- Cu2HgSnTe4 in #121, +0.75% biaxial strain in the (001) plane: r²SCAN (remark: without LO-TO splitting) ω_max(Γ) 185 1/cm
- Ta2CSe2 in #166: r2SCAN+D3(BJ) (remark: without LO-TO splitting) ω_max(Γ) 583 1/cm
- InGa3P2Sb2 in #160, +3% shear strain between [11-20] and [1-100]: SOGGA (remark: without LO-TO splitting) ω_max(Γ) 353 1/cm
- CsCaN3O6 in #146: GGA-PBEsol (remark: without LO-TO splitting) ω_max(Γ) 1356 1/cm
- IrBiS in #29: r²SCAN (remark: without LO-TO splitting) ω_max(Γ) 342 1/cm; vs measured: IrBiS (P213): highest zone-centre phonon = 328.8 cm⁻¹ (single crystal, 295 K, Raman)
- BeAg2TiSe4 in I-4, at 3 GPa: HSE (remark: without LO-TO splitting) ω_max(Γ) 484 1/cm
- Hf2TaAl in #123: GGA-PBEsol (remark: without LO-TO splitting) ω_max(Γ) 293 1/cm
- LuCu4In in #216: GGA-PBEsol (remark: without LO-TO splitting) ω_max(Γ) 290 1/cm